DFT results

Formula  Symmetry  System  Functional  Remark  Result  lab value
BaTaO3  Pm-3m, No. 221  -  GAM  -  electronic density of states near the Fermi level (within about 0.4 eV) 0.265 states/eV per atom  -
Zr3Te  P4/mmm, No. 123  -  r2SCAN  -  electronic density of states near the Fermi level (within about 0.2 eV) 1.128 states/eV per atom; directionally averaged bare plasma frequency 5.513 eV; in-plane Drude plasma frequency 5.846 eV; unscreened plasma frequency along c 4.777 eV; ρ × λ (directional average) 9.292 10⁻¹⁶ Ω m²; ρλ figure of merit for basal-plane transport 8.658 10⁻¹⁶ Ω m²  -
HfZrCN  P-6m2, No. 187  -  r2SCAN  -  formation energy per atom -1.37 eV atom⁻¹  -
Ta5Si  R-3m  -  HSE06  -  V/N 17.8 A^3/atom  -
CdLa3Y2  P4/mmm, No. 123  -  r2SCAN  without LO-TO splitting  ω_max(Γ) 112 cm⁻¹  -
ZrCo2P2  P-3m1, No. 164  P = 4.5 GPa  mBEEF  -  electronic density of states near the Fermi level (within about 0.2 eV) 0.779 states/eV per atom  -
TaZrWMo  F-43m, No. 216  -  r2SCAN  -  V/N 17.6 A^3/atom  -
Mg2La2Pd  I4/mmm  +3% biaxial strain in the (001) plane  r2SCAN  -  strain energy 9.042 meV per atom; half-trace of the in-plane stress tensor (compression negative) 1.616 GPa  -
chalcopyrite MgSiAs2  I-42d  -0.8% biaxial strain in the (100) plane  r2SCAN  -  lattice parameter c 10.61 Å; crystal density 3.624 g/cm^3; average nearest-neighbor distance 2.417 Å; shortest As nearest-neighbour distance 2.352 Å; longest As–X distance (X = first-shell neighbor) 2.610 Å; strain along the (100) plane normal 0.754 %  unstrained MgSiAs2 (I-42d): a = 5.908, c = 10.6 Å
Au3ZnAl2  P4/mmm, No. 123  cell parameters taken from Ni3ZnAl2  HISS  -  electronic density of states near the Fermi level (within about 0.2 eV) 0.161 states/eV per atom  -
Ca2Au3Ga  Pmm2, No. 25  -  PET-OMat-S (machine-learned potential)  -  K0 55 GPa  -
V2Ni4Al3Ga3  I4/mmm, No. 139  -  BEEF-vdW  -  electronic density of states near the Fermi level (within about 0.4 eV) 0.542 states/eV per atom  -
AlAu  P-3m1, No. 164  SL with (m, n) = (4, 4)  r2SCAN  -  calculated Eg 0.00 eV  AlAu (phase not stated): band gap 0 eV (metallic, no gap)
Ti3Co2Ga3  P-62m  -  r2SCAN+rVV10  -  V/N 14.0 A^3/atom  -
Rb4SSe  P4/mmm, No. 123  (001) plane strained biaxially by +0.5%  PET-MAD-S 1.6+D3(BJ) (machine-learned potential)  -  lowest zone-center optical phonon frequency (negative if imaginary) 53.15 cm⁻¹  -
Ga2SeTe2  Imm2  -  LDA  -  formation energy per atom -0.35 eV atom⁻¹  -